Simulation summary

crystal & symmetry & case & functional & remark & result & experiment \\
\hline
TaNb2Ru5 intermetallic & Pbam, #55 & - & PET-MAD-S 1.6 (machine-learned potential) & - & K_0 210 GPa & - \\
TaPtS2Se2 & - & ultrathin sheet & SOGGA & - & near-Fermi-level density of states (DOS, window half-width ≈ 0.4 eV) 0.479 states/eV per atom & - \\
barium zirconium titanium oxide (Ba2ZrTiO6) & P4mm, #99 & bismuth dopant on a zirconium site (Bi_Zr), 1 of 4 replaced & rMS-RPBEl & doubtful: it includes the strain energy of another functional's geometry & substitution energy 8.43 eV & - \\
tetragonal GeS2 & I-42d, #122 & - & PBEsol & - & mean atomic volume 23.4 Å³/atom & volume = 22.88 Å³/atom (diffraction) \\
Cd2Zn4S3Se3 & P3m1, #156 & neutral sulfur self-interstitial (S_i), periodic cell with 48 atoms & TM & - & computed widest band gap in the vicinity of the Fermi level 0.809 eV; computed HOMO-LUMO gap 0.809 eV & - \\
MnFeNi6 intermetallic & P4/mmm, #123 & - & MS1 & - & near-Fermi-level density of states (DOS, window half-width ≈ 0.4 eV) 0.514 states/eV per atom; spin polarisation near the Fermi level -30.16 %; maximum local spin moment 3.547 Bohr magnetons & - \\
Zr3ZnIn2 intermetallic & P4/mmm, #123 & - & r²SCAN & - & E_form -0.39 eV/atom & - \\
Cu5Al4 intermetallic & I4/mmm, #139 & (110)-oriented surface, 11.1 Å thick film & EAM (force field) & - & surface formation energy 1.24 J m⁻² & - \\
YLuSc2InN5 & C2 & - & HSE06 & - & average distance between Y and its 6 nearest neighbours 2.373 Å; average distance between Lu and its 6 nearest neighbours 2.344 Å & - \\
CoTeMoO6 & P21212, #18 & - & LDA+U & not the ground state & maximum local spin moment 2.630 Bohr magnetons & ordered moment = 3.59 μB (for Co, 2 K, powder neutron diffraction) \\
Hf2Si & - & (100) film, about 10 Å thick, with Nb for the outermost Hf & vdW-DF3-opt2 & - & computed band gap 0.00 eV & - \\
W & Pm-3n, #223 & substitutional calcium atom (Ca_W) (12-fold site), 1 of 32 replaced & r²SCAN & - & substitution energy 5.04 eV & - \\
Ca3Pd2Au7 intermetallic & C2/m, #12 & (100)-oriented surface, 4.5 Å thick film & r²SCAN & - & computed band gap 0.00 eV & - \\
In3Ga2PAs4 & Cm, #8 & neutral gallium-on-indium antisite defect (Ga_In) (next to 2 As and 2 P), periodic cell with 30 atoms & r²SCAN & - & avg. 1NN radial relaxation around the defect (+ outward, − inward) -0.142 Å; maximum host-atom displacement 0.145 Å & - \\
scandium bismuth oxide (ScBiO3) & P21/c, #14 & (001)-oriented surface, 3.8 Å thick film & PBEsol & - & computed band gap 3.89 eV & - \\
Ti2CuAl intermetallic & P3m1, #156 & zinc dopant on an aluminum site (Zn_Al) (next to 6 Al, 3 Cu and 3 Ti), 1 of 8 replaced & BEEF-vdW & - & near-Fermi-level density of states (DOS, window half-width ≈ 0.4 eV) 0.928 states/eV per atom & - \\
Sr2N2Cl & C2/c & - & PBEsol & - & K_0 48 GPa & - \\
lithium scandium titanium oxide (LiScTi2O6) & R3, #146 & - & HSE06 & - & computed widest band gap in the vicinity of the Fermi level 4.936 eV; computed HOMO-LUMO gap 4.936 eV & - \\
silver zinc gallium sulfide (AgZn2GaS4) & I-42m, #121 & - & PBEsol & - & E_form -0.67 eV/atom & - \\
strontium lanthanum zinc silicide (SrLaZn2Si2) & P-3m1, #164 & (11-20)-oriented surface, 6.3 Å thick film & r²SCAN & - & surface formation energy 1.22 J m⁻² & - \\
barium magnesium aluminum germanide (Ba2Mg3AlGe4) & P-4m2, #115 & - & vdW-DF-C09 & - & near-Fermi-level density of states (DOS, window half-width ≈ 0.4 eV) 0.208 states/eV per atom & - \\
Au2SeSO8 & P-4, #81 & - & BLYP & - & computed band gap 0.00 eV & - \\
MgCo2AsP & Fmm2, #42 & - & LDA & - & near-Fermi-level density of states (DOS, window half-width ≈ 0.4 eV) 0.608 states/eV per atom & - \\
Pt5PdGe2Si & Cm, #8 & - & r²SCAN & - & a 6.560 Å; lattice constant b 11.43 Å; unit-cell edge length c 3.614 Å & - \\